Simulation summary

CAM-B3LYP gives CoGeO3 (C2/c) a computed max. energy gap near EF of 6.306 eV, a computed E_gap (HOMO-LUMO) of 6.306 eV and a largest local magnetic moment (spin contribution) of 2.703 μ_B. Measurements on it find an ordered moment of 2.86 μB (single crystal, for Co, 3 K, single-crystal neutron diffraction).
B1WC gives MgPbSSe (P2/m) a computed max. energy gap near EF of 1.325 eV and a computed E_gap (HOMO-LUMO) of 1.325 eV.
r2SCAN+rVV10 predicts that substitutional Ga on the Si site (Ga_Si) in a sheet of SiS2 (silicon disulfide) (x_Ga = 4.17%) has a computed max. energy gap near EF of 1.594 eV and a computed E_gap (HOMO-LUMO) of 0.000 eV.
DFT-LDA predicts that the neutral Ga vacancy (V_Ga) (site 5 of 8) in ordered GaP0.875As0.125 (P1) (cell size N_atoms = 32) has a computed max. energy gap near EF of 1.179 eV and a computed E_gap (HOMO-LUMO) of 0.000 eV.